According to MACE-MPA-0 (machine-learned potential), D03 Fe3Ga (using the Fe3Si cell parameters) (remark: without LO-TO splitting) has a highest-frequency Γ mode without LO–TO splitting of 283 cm-1.
At the HSE06@PBE level, AlBN2 (P-3m1, trigonal) (external pressure of 6 GPa) shows a calculated bandgap of 2.70 eV.
According to MACE-MPA-0 (machine-learned potential), PbSnTi2O6 (P4/mmm, tetragonal) has a ΔEf of -2.39 eV/atom.
At the DFT-PBE level, Fe2Pt3 (I4/mmm, tetragonal) (using the Fe2Ni3 cell parameters) shows an electronic DOS in a window of about ±0.2 eV centered on the Fermi energy of 0.988 states/eV per atom and a largest on-site spin moment of 2.256 μ_B.
At the DFT-PBEsol level, Mn3Ir2Al3 (P-6m2, hexagonal) shows an electronic DOS in a window of about ±0.2 eV centered on the Fermi energy of 0.581 states/eV per atom, a spin polarisation near the Fermi level of -32.29 % and a largest on-site spin moment of 3.192 μ_B.
According to DFT (r2SCAN), PtTe2 (P-3m1) (-1.5% biaxial strain in the (10-10) plane) has an electronic DOS in a window of about ±0.2 eV centered on the Fermi energy of 0.367 states/eV per atom, an average vF of 5.247 10⁵ m/s, an E_strained − E_unstrained of 3.237 meV/atom and an average in-plane stress (tensile positive) of -1.348 GPa.
At the DFT-PBE level, Ba3Ti2SnO9 (Cmmm, orthorhombic) shows a ΔEf of -2.78 eV/atom.
According to DFT-PBE, rock-salt LaTe (Fm-3m, cubic) has an atomic volume of 34.1 Å3/atom. In the lab, it shows a volume of 33.32 Å³/atom (diffraction).
At the DFT (r2SCAN) level, Ca2NiReO6 (I4/m) shows a total magnetic moment per atom of 0.30 μB/atom.
At the PBE+D3(BJ) level, Nb2SSe2Te (P3m1, trigonal) (using the Mo2SSe2Te cell parameters) shows an electronic DOS in a window of about ±0.2 eV centered on the Fermi energy of 1.155 states/eV per atom.
At the GFN1-xTB (tight binding) level, NiSi2 (Fm-3m, cubic) shows an atomic volume of 15.0 Å3/atom. In the lab, NiSi2 (Fm-3m) shows a volume of 13.17 Å³/atom (diffraction).
According to PW91, L12 MnPt3 (Pm-3m) has an electronic DOS in a window of about ±0.2 eV centered on the Fermi energy of 0.811 states/eV per atom, an average vF of 4.164 10⁵ m/s, a spin polarisation near the Fermi level of 17.62 % and a largest on-site spin moment of 3.851 μ_B. When it is measured, the ordered moment is 3.64 μB (Cu3Au type, for Mn, ordered state).